DFT results

Within rev-vdW-DF2, Mo2W2S7Te (P3m1) (+0.8% uniaxial strain along [11-20]) is found to have a CBM effective mass of 0.45 m_0. As measured, unstrained NbO2 (I41/a) has a volume of 11.59 Å³/atom (diffraction). Within DFT-PBEsol, NbO2 (I41/amd) (-1.5% biaxial strain in the (001) plane) is found to have an average volume per atom of 11.4 A^3/atom. Within DFT (LDA), Sn4H6Cl10Si4 (P-1) is found to have a directional harmonic mean hole mass ⟨1/m<sub>h</sub>*⟩⁻¹ of 1.996 m_0. Ti<sub>3</sub>HfSe<sub>8</sub> (C2/m, No. 12) (pressurized to 2 GPa) was studied in DFT-r2SCAN, where its maximum distance from Se to its first-shell neighbors equals 2.664 angstrom and its volume change equals -3.050 %. Within r²SCAN+D3(BJ), C<sub>6</sub>H<sub>8</sub>P<sub>2</sub>O<sub>4</sub> (P2<sub>1</sub>/c, No. 14) is found to have a calculated band gap of 2.40 eV. Within DFT-PBE, MnPrRbS<sub>4</sub> (P2<sub>1</sub>/c, No. 14) (remark: 4f levels left out) is found to have a calculated E<sub>CBM</sub> − E<sub>VBM</sub> over the mesh k-points only (may exceed the true E<sub>g</sub>, taken as 0 if below 0.1 eV) of 0.00 eV. Measurements on Ni3C (R-3c) find a formation enthalpy of 9.2 kcal/mol (298 K). Within vdW-DF-cx, nickel carbide (Pnma, No. 62) (remark: doubtful: it includes the strain energy of another functional's geometry) is found to have a formation energy per atom of 0.03 eV/atom. Within PBEsol+DMFT, CoYLa (Immm, No. 71) is found to have a long-time d-shell moment in the paramagnet (maximum over sites) of 0.116 μB, a highest instantaneous on-site magnetic moment of the d electrons of 1.411 μB and an effective mass enhancement of 1.105. Within DFT-PBEsol, HgCu<sub>2</sub>SiS<sub>2</sub>Se<sub>2</sub> (Fmm2, No. 42) is found to have a bulk modulus B of 75 GPa. Au<sub>4</sub>Cr (I4/m, No. 87) (120° spin spiral) was studied in DFT-PBEsol, where its calculated band gap equals 0.00 eV. C10H8Cl2CuI2N2 (P-1) (+1.5% uniaxial strain along [100], other dimensions held) was studied in HSEsol, where its directional harmonic mean hole mass ⟨1/m<sub>h</sub>*⟩⁻¹ equals 1.536 m_0 and its maximum local spin moment equals 0.658 μB. Within EAM (force field), Fe4Ni (I4/m) is found to have an average volume per atom of 11.7 A^3/atom. CrVNb<sub>2</sub> (P4/mmm, No. 123) was studied in DFT-HSE06, where its elastic stiffness constant C<sub>13</sub> equals 138.9 GPa, its elastic stiffness constant C<sub>33</sub> equals 281.9 GPa, its elastic stiffness constant C<sub>44</sub> equals 3.88 GPa, its Poisson's ratio (Voigt–Reuss–Hill average) equals 0.450, its longitudinal wave velocity of the polycrystalline aggregate equals 5.349 km/s and its polycrystalline transverse sound velocity equals 1.617 km/s. Sn<sub>2</sub>InAuNi<sub>8</sub> (P3m1, No. 156) was studied in DFT-r2SCAN, where its cell parameter a equals 4.167 angstrom, its cell parameter along the c axis equals 10.72 angstrom, its D<sub>calc</sub> equals 10.49 g/cm³, its avg. NN distance r<sub>NN</sub> equals 2.522 angstrom, its shortest In–neighbor distance in the first coordination shell equals 2.679 angstrom and its maximum distance from In to its first-shell neighbors equals 3.146 angstrom. Within vdW-DF2, NbCsRb<sub>2</sub>O<sub>4</sub> (Aem2, No. 39) is found to have a directional harmonic mean hole mass ⟨1/m<sub>h</sub>*⟩⁻¹ of 3.051 m_0. Within PET-OMat-S (machine-learned potential), CrNi2Rh (P4/mmm) is found to have a lowest optical-branch frequency at the BZ center (negative for an imaginary mode) of 165.8 cm-1. Within PET-MAD-S 1.6 (machine-learned potential), Ga<sub>2</sub>ZnCuRh<sub>4</sub> (P4/mmm, No. 123) is found to have a formation energy per atom of -0.57 eV/atom. In<sub>3</sub>AuAs<sub>2</sub>S<sub>2</sub> (P-4m2, No. 115) was studied in PET-MAD-S 1.6 (machine-learned potential), where its average volume per atom equals 26.2 A^3/atom. fluorite-type In<sub>2</sub>Au ([001]–[110] shear strain: +1.8%) was studied in r²SCAN+SOC (remark: doubtful: the k-mesh, or the interpolation on it, may be too coarse), where its DOS near E<sub>F</sub> (about ±0.2 eV) equals 0.327 states/eV per atom and its mean Fermi speed equals 11.45 10⁵ m/s. V<sub>3</sub>Sb (Cmcm, No. 63) was studied in optB88-vdW, where its DOS near E<sub>F</sub> (about ±0.2 eV) equals 0.724 states/eV per atom. Within DFT (LDA), phosphonium bromide (P4/nmm, No. 129) is found to have a CBM effective mass of 0.37 m_0. Ga<sub>2</sub>InS<sub>3</sub> (C2/m, No. 12) was studied in r²SCAN+D3(BJ), where its D<sub>calc</sub> equals 4.181 g/cm³, its avg. NN distance r<sub>NN</sub> equals 2.368 angstrom, its cell parameter a equals 16.22 angstrom, its lattice parameter b equals 3.659 angstrom, its cell parameter along the c axis equals 9.665 angstrom and its cell angle beta (conventional cell) equals 103.9 degrees. Within MACE-MPA-0 (machine-learned potential), SnCe (I4<sub>1</sub>/amd, No. 141) is found to have an average volume per atom of 27.2 A^3/atom. Within MS-B86bl, CuMo<sub>4</sub>GeC<sub>2</sub> (P-6m2, No. 187) is found to have an average volume per atom of 13.0 A^3/atom.